First-principles data

[hybrid DFT (HSE06)] Ca3MgO4 [P4/mmm]: calculated largest Eg near the Fermi energy = 5.482 eV, calculated E_LUMO − E_HOMO = 5.482 eV
[N12] Mg2Cd3HgS6 [Cm], neutral Hg-on-Mg antisite (site 2 of 2), 36-atom cell: calculated largest Eg near the Fermi energy = 1.400 eV, calculated E_LUMO − E_HOMO = 1.400 eV
[PBEsol+D3] Mg2InSbN4 [Pmn21, no. 31], substitutional copper impurity at the magnesium site (Cu_Mg), 1 out of 8 (remark: doubtful): calculated largest Eg near the Fermi energy = 0.325 eV
[HSE12] Cd6SSeTe4 [P3m1, no. 156], neutral cadmium vacancy (V_Cd) (site 6 of 6), calculated in a cell of 36 atoms (remark: doubtful: the moment doesn't fit the electron count, so bands are partly filled on this k-mesh): calculated largest Eg near the Fermi energy = 1.541 eV, calculated E_LUMO − E_HOMO = 0.000 eV, M_tot per cell = 1 μB, max. atomic spin moment ms = 0.412 μB
[HSE12s] InAsO4 [Cmcm], Pb substituting for In, 1 in 8 (remark: doubtful): calculated largest Eg near the Fermi energy = 1.533 eV
[hybrid DFT (HSE06)] Li2BaGeO4 [I-42m, no. 121]: calculated largest Eg near the Fermi energy = 5.688 eV, calculated E_LUMO − E_HOMO = 5.688 eV
[hybrid DFT (HSE06)] Be2BO3F [R-3c], Si substituting for B, 1 in 6: calculated largest Eg near the Fermi energy = 3.233 eV, calculated E_LUMO − E_HOMO = 3.233 eV, M_tot per cell = 1 μB, max. atomic spin moment ms = 0.132 μB
[HSE12s] ZrMo2O8 (zirconium molybdate) [P-3m1, no. 164], substitutional arsenic impurity at the molybdenum site (As_Mo), 16.7% As doping (remark: doubtful: the run may have ended in a false, metastable or unconverged electronic or spin state): calculated largest Eg near the Fermi energy = 4.290 eV, calculated E_LUMO − E_HOMO = 0.000 eV
[PBEsol+D3(BJ)] Ba5Au2O8 [I4/mmm, no. 139], substitutional zinc impurity at the gold site (Zn_Au), 1 out of 4: calculated largest Eg near the Fermi energy = 1.250 eV, calculated E_LUMO − E_HOMO = 0.021 eV
[DD-RSH-CAM] AgBC4N4 (silver tetracyanoborate) [P-43m, no. 215], substitutional arsenic impurity at the carbon site (As_C), 1 out of 16 (remark: doubtful: a hybrid seldom loses a moment, so this one has probably kept a false state from its start): calculated largest Eg near the Fermi energy = 3.928 eV, calculated E_LUMO − E_HOMO = 0.000 eV, M_tot per cell = 0.000 μB, max. atomic spin moment ms = 0.306 μB
[hybrid DFT (HSE06)] Sc2In3GaN6 [C2/m, no. 12], neutral gallium-on-scandium antisite (Ga_Sc), calculated in a cell of 36 atoms (remark: doubtful: the cells may differ in a second way, such as a distortion that only some of them made, so their differences needn't come from the stated change): calculated largest Eg near the Fermi energy = 1.585 eV, calculated E_LUMO − E_HOMO = 1.585 eV
[r²SCANh] Y7CoI12 [R-3, no. 148], substitutional lutetium impurity at the yttrium site (Lu_Y) (6-fold site), 14.3% Lu doping: calculated largest Eg near the Fermi energy = 1.495 eV, calculated E_LUMO − E_HOMO = 1.023 eV
[AM05] Na2CdSTe [P3m1, no. 156]: calculated largest Eg near the Fermi energy = 1.353 eV, calculated E_LUMO − E_HOMO = 1.353 eV
[hybrid DFT (HSE06)] ZnO (zinc oxide) [P3m1, no. 156], substitutional cadmium impurity at the zinc site (Cd_Zn) (site 4 of 5), 1 out of 15: calculated largest Eg near the Fermi energy = 2.267 eV, calculated E_LUMO − E_HOMO = 2.267 eV [expt.: undoped ZnO (phase not stated): band gap = 3.44 eV (direct, extrapolated to 0 K)]
[hybrid DFT (HSE06)] Ca4NiO6 [R-3c] (remark: doubtful): calculated largest Eg near the Fermi energy = 3.043 eV
[HSE03] MgCrO4 (magnesium chromate) [C2/m, no. 12], neutral oxygen vacancy (V_O) (site 2 of 5), calculated in a cell of 24 atoms: calculated largest Eg near the Fermi energy = 2.447 eV, calculated E_LUMO − E_HOMO = 2.447 eV, M_tot per cell = 2 μB, max. atomic spin moment ms = 1.546 μB
[DD-r²SCANH] lithium niobite (LiNbO2), substitutional sodium impurity at the lithium site (Na_Li), 1 out of 8: calculated largest Eg near the Fermi energy = 2.439 eV, calculated E_LUMO − E_HOMO = 2.439 eV
[hybrid DFT (HSE06)] SiO2 (silica) [P1, no. 1], substitutional beryllium impurity at the silicon site (Be_Si) (site 2 of 4), 1 out of 8: calculated largest Eg near the Fermi energy = 4.824 eV, calculated E_LUMO − E_HOMO = 1.702 eV, M_tot per cell = 2 μB, max. atomic spin moment ms = 0.601 μB [expt.: undoped SiO2 (quartz, P3121): band gap = 9.0 eV (approximate)]
[DFT (PBEsol)] ordered CdS0.2Te0.8 [Cm, no. 8], substitutional selenium impurity at the tellurium site (Se_Te) (site 2 of 4), 1 out of 12: calculated largest Eg near the Fermi energy = 0.245 eV, calculated E_LUMO − E_HOMO = 0.245 eV
[hybrid DFT (HSE06)] monoclinic lanthanum vanadate, substitutional sulfur impurity at the oxygen site (S_O) (site 2 of 4), 1 out of 16: calculated largest Eg near the Fermi energy = 4.080 eV, calculated E_LUMO − E_HOMO = 4.080 eV [expt.: undoped LaVO4 (monoclinic monazite, P21/c): band gap = 3.5 eV (powder)]
[M06] delafossite CuGaO2 [R-3m], Zr substituting for Cu, 7.69% Zr: calculated largest Eg near the Fermi energy = 1.490 eV, calculated E_LUMO − E_HOMO = 1.309 eV, M_tot per cell = 3 μB [expt.: undoped CuGaO2 (R-3m): band gap = 2.55 eV (powder, optical absorption)]
[DFT (PBEsol)] CsNaTiO3 [Cmcm], Ga substituting for Ti, 1 in 8: calculated largest Eg near the Fermi energy = 3.354 eV, calculated E_LUMO − E_HOMO = 0.000 eV
[optPBE-vdW] Hf2TiS4Se2, neutral sulfur vacancy (V_S) (next to 3 Hf) in a sheet, calculated in a cell of 27 atoms: calculated largest Eg near the Fermi energy = 0.693 eV, calculated E_LUMO − E_HOMO = 0.000 eV
[r²SCAN+rVV10] Sc2Sb2S3Se3 [R3m, no. 160], substitutional nitrogen impurity at the sulfur site (N_S) (site 1 of 3), 1 out of 12: calculated largest Eg near the Fermi energy = 1.347 eV, calculated E_LUMO − E_HOMO = 0.000 eV
[hybrid DFT (HSE06)] RuAl2 [Fddd], Te substituting for Al, 1 in 32 (remark: doubtful: the moment doesn't fit the electron count, so bands are partly filled on this k-mesh): calculated largest Eg near the Fermi energy = 0.301 eV, calculated E_LUMO − E_HOMO = 0.000 eV, M_tot per cell = 1.25 μB, max. atomic spin moment ms = 0.223 μB [expt.: undoped RuAl2 (Fddd): band gap = 0.3 eV (polycrystal, 95% dense, Arrhenius fit of resistivity above 500 K)]
[hybrid DFT (HSE06)] CsP2H3O6 [P-1, no. 2]: calculated largest Eg near the Fermi energy = 7.087 eV, calculated E_LUMO − E_HOMO = 7.087 eV
[HISS] chalcopyrite zinc tin arsenide, substitutional sodium impurity at the zinc site (Na_Zn), 1 out of 8: calculated largest Eg near the Fermi energy = 0.650 eV, calculated E_LUMO − E_HOMO = 0.000 eV, max. atomic spin moment ms = 0.121 μB [expt.: undoped ZnSnAs2 (I-42d): band gap = 0.67 eV]
[optPBE-vdW] LiCaAlN2 [P21/c]: calculated largest Eg near the Fermi energy = 2.873 eV, calculated E_LUMO − E_HOMO = 2.873 eV
[SCAN+rVV10] SnHfGe2O7 [C2, no. 5]: calculated largest Eg near the Fermi energy = 3.224 eV, calculated E_LUMO − E_HOMO = 3.224 eV
[HSE12s] MgZn3Te4 [Amm2], Cd substituting for Zn (site 1 of 2), 8.33% Cd: calculated largest Eg near the Fermi energy = 2.235 eV, calculated E_LUMO − E_HOMO = 2.235 eV [expt.: undoped MgZn3Te4 (alloy, F-43m): band gap = 2.4 eV (UV-vis-NIR transmittance)]
[hybrid DFT (HSE06)] lithium niobate-type zinc metagermanate: calculated largest Eg near the Fermi energy = 3.714 eV, calculated E_LUMO − E_HOMO = 3.714 eV
[DFT (r2SCAN)] anatase (titanium dioxide), substitutional palladium impurity at the titanium site (Pd_Ti), 25% Pd doping: calculated largest Eg near the Fermi energy = 1.446 eV, calculated E_LUMO − E_HOMO = 1.446 eV [expt.: undoped TiO2 (anatase, I41/amd): band gap = 3.2 eV (bulk value)]